With HSE06, we obtain for ordered TlHf0.5Zr0.5S2Cl (space group Pm) an average distance between Zr and its 6 nearest neighbours of 2.551 Å.
With HISS, we obtain for ordered Cd0.5Hg0.5S0.5Te0.5 (space group R3m) (-2.4% equibiaxial strain in (10-10)) a computed lowest direct bandgap of 0.195 eV, a total energy per atom referenced to zero strain of 8.922 meV per atom and an average in-plane stress (σxx + σyy)/2 (tensile > 0) of -1.964 GPa.
Calculations on ordered SrPbGeSb1.5As0.5 (space group Cm) with MACE-MPA-0 (machine-learned potential) yield a polycrystalline shear wave velocity of 1.499 km/s and a θD from the mean sound velocity of 157.8 K.
Calculations on Ca3As2 (calcium arsenide) (space group P-3m1) with PBEsol (remark: without LO-TO splitting) yield a highest phonon wavenumber at q = 0 (without LO–TO splitting) of 220 cm-1.
With PBEsol, we obtain for AgNi2Cr (space group P4/mmm) (at p = 5 GPa) a density of states N(E) averaged over approximately EF ± 0.2 eV of 0.848 states/eV per atom and a mean Fermi velocity ⟨vF⟩ of 3.446 10⁵ m/s.
Calculations on BiAuCaSr (space group F-43m) with rSCAN (remark: doubtful) yield a CBM effective mass of 0.31 m0.
Calculations on Ag2MgGeS4 (space group I-4) (using the MgAg2SnS4 cell parameters) with PBEsol yield a frequency of the lowest Γ-point optical mode (negative values denote imaginary frequencies) of 39.52 cm-1.
With r2SCAN, we obtain for B3N2As (space group I-4m2) (at p = 2.5 GPa) a dilatation ΔV/V of -0.950 %.
Calculations on L10 PdCu (space group P4/mmm) with RPA@r²SCAN yield a heat of formation of -0.16 eV atom⁻¹. In the lab, PdCu (Pm-3m) shows a formation enthalpy of -25.3 kJ/mol.
With PBEsol, we obtain for Zr2HfO (space group Cmmm) a density of states N(E) averaged over approximately EF ± 0.2 eV of 0.423 states/eV per atom, a mean Fermi velocity ⟨vF⟩ of 4.365 10⁵ m/s, an isotropic shear modulus μ (Hill approximation) of 78.96 GPa, a Hill-averaged Young's modulus of 199.5 GPa, a direction-averaged ωp of 3.923 eV and a ρ0λ averaged over transport directions of 16.82 10⁻¹⁶ Ω m².
With HSE06, we obtain for PtCoO2 (space group R-3m) (+1.2% biaxial strain in the (0001) plane) a frequency of the lowest Γ-point optical mode (negative values denote imaginary frequencies) of 169.2 cm-1.
Calculations on ordered In0.8Al0.2Sb (space group Imm2) with PBEsol yield an atomic volume of 33.5 Å^3/atom.
With r²SCAN+SOC, we obtain for Ga6Sr5Ba (space group Cm) an atomic volume of 35.1 Å^3/atom.
Calculations on LaAg2Al2 (space group I4/mmm) with HISS yield a computed electronic band gap of 0.00 eV.
With r2SCAN, we obtain for Sn3Pb3Se2Te4 (space group C2/m) (biaxially strained by +3% in the (010) plane, cell otherwise fixed) a frequency of the lowest Γ-point optical mode (negative values denote imaginary frequencies) of -51.61 cm-1.
Calculations on PdAu2Zn (space group I-4m2) (on the lattice of NiAu2Zn) with r2SCAN yield a frequency of the lowest Γ-point optical mode (negative values denote imaginary frequencies) of 110.8 cm-1.